{"formula": "C15 YPt₂", "experimental value": "volume = 18.12 Å³/atom (diffraction)", "xc": "r²SCAN", "volume [Å³ per atom]": 19}